First-principles data

When a freestanding sheet of cadmium dichloride is calculated with r2SCAN meta-GGA, the electron affinity is 3.70 eV.
We ran r2SCAN meta-GGA on Hf2ZrTiSi4 (Pm) (+0.75% shear strain between [010] and [001]) and found that its density of states within about 0.2 eV of the Fermi level is 0.235 states/eV per atom.
When Cu3Au-type Cu3Pd is calculated with DFT (PBE), the lowest optical phonon at the zone centre (negative if imaginary) is 142.8 cm⁻¹.
When O6RuSr2Zr (P4/mmm) is calculated with DFT (PBEsol), the energy of formation is -2.61 eV per atom.
When W3MoS3Se5 (Cm) (-0.8% biaxial strain in the (100) plane) is calculated with PBE+D3(BJ), the lattice constant a is 25.79 Å, the lattice constant b is 3.205 Å, the lattice constant c is 5.550 Å, the density is 8.441 g/cm³, the mean distance to the nearest neighbour is 2.455 Å and the shortest distance from S to its first shell of neighbours is 2.401 Å.
We ran PBE+D3(BJ) on HfMoS4 (P-6m2) and found that its elastic constant C44 is 9.38 GPa.
We ran MACE-MPA-0 (machine-learned potential) on MnFeC2O6 (R-3) and found that its volume is 10.6 Å³ per atom.
We ran PBE+D3(BJ) on BeBrI (Ima2) and found that its volume is 30.4 Å³ per atom.
We ran LAK on manganese monoarsenide (Pnma) and found that its density of states within about 0.4 eV of the Fermi level is 0.550 states/eV per atom, its spin polarisation near the Fermi level is -19.00 % and its largest spin moment on one atom is 2.690 μB. Measurements on MnAs (P63/mmc) find an ordered moment of 3.3 μB (for Mn, at 4 K, by neutron diffraction).
We ran r2SCAN meta-GGA on PtNiCu2Al4 (Pmmm) (+2% biaxial strain in the (001) plane) and found that its density of states within about 0.2 eV of the Fermi level is 0.224 states/eV per atom, its energy relative to the unstrained cell is 4.349 meV/atom and its mean in-plane stress, positive in tension is 2.889 GPa.
When O6SeW (P4/mmm) is calculated with PET-OMAD-S (machine-learned potential), the shear modulus (Hill average) is 119.9 GPa, the Young's modulus (Hill average) is 287.9 GPa, the elastic constant C11 is 502.4 GPa, the elastic constant C12 is 12.53 GPa, the elastic constant C13 is -10.79 GPa and the elastic constant C33 is 457.3 GPa.
We ran DFT-LDA on Al5CoCu (Cm) (-1.2% uniaxial strain along [010]) and found that its density of states within about 0.2 eV of the Fermi level is 0.347 states/eV per atom, its energy relative to the unstrained cell is 1.351 meV/atom and its uniaxial stress, positive in tension is -2.628 GPa.
When ClLiNNb (P-6m2) (+2.4% biaxial strain in the (0001) plane) is calculated with DFT (PBE), the density of states within about 0.2 eV of the Fermi level is 0.548 states/eV per atom.
When ordered Nb0.5Ta0.5N (P-6m2) (on the lattice of HfTaN2) is calculated with SCAN, the density of states within about 0.2 eV of the Fermi level is 0.182 states/eV per atom and the mean Fermi velocity is 4.927 10⁵ m/s.
When N2NbTi (P4/mmm) is calculated with DFT (PBEsol), the volume is 10.1 Å³ per atom.
When PtSi2Ti (Pmmm) is calculated with DFT (PBEsol), the density of states within about 0.2 eV of the Fermi level is 0.544 states/eV per atom, the mean Fermi velocity is 4.599 10⁵ m/s, the shear modulus (Hill average) is 43.26 GPa, the Young's modulus (Hill average) is 120.0 GPa, the Poisson's ratio (Hill average) is 0.387 and the longitudinal speed of sound in a polycrystal is 5.134 km/s.
We ran r2SCAN meta-GGA on GaGeO7ScSi (P1) (-2% biaxial strain in the (001) plane) and found that its volume is 11.0 Å³ per atom.
When Pb3SnTe4 (Pm-3m) is calculated with DFT-LDA (remark: without LO-TO splitting), the top optical phonon is 86 cm⁻¹. As measured, Sn0.25Pb0.75Te (alloy, Fm-3m) has a highest zone-centre phonon of 35.7 cm⁻¹ (film, 300 K, infrared reflectivity).
When MoS2Se2W (P3m1) is calculated with GW (G₀W₀@PBE), the calculated band gap is 1.10 eV. Measurements on MoS2Se2W (alloy, P63/mmc) find an optical gap of 1.74 eV (nanostructure, UV-Vis absorbance).
When AlC2GaMn6 (Fm-3m) (+0.8% uniaxial strain along [111]) is calculated with DFT (PBE), the spin polarisation near the Fermi level is -38.67 %, the largest spin moment on one atom is 1.347 μB, the energy relative to the unstrained cell is 0.563 meV/atom and the uniaxial stress, positive in tension is 2.080 GPa.
We ran GW (G₀W₀@PBEsol) on AlAsGaSb (R3m) and found that its calculated smallest direct gap is 1.108 eV.
We ran DFT (PBEsol) on Bi2HgSi (P3m1) and found that its volume is 33.9 Å³ per atom.
We ran GW (G₀W₀@PBE) on rutile titanium(IV) oxide (P4_2/mnm) and found that its calculated smallest direct gap is 3.198 eV. As measured, it has a smallest direct gap of 3.2 eV (rutile).
We ran GLLB-SC on F2HfN2Zr (P-4m2) (remark: doubtful) and found that its hole mass (harmonic mean over directions) is 1.524 m_e.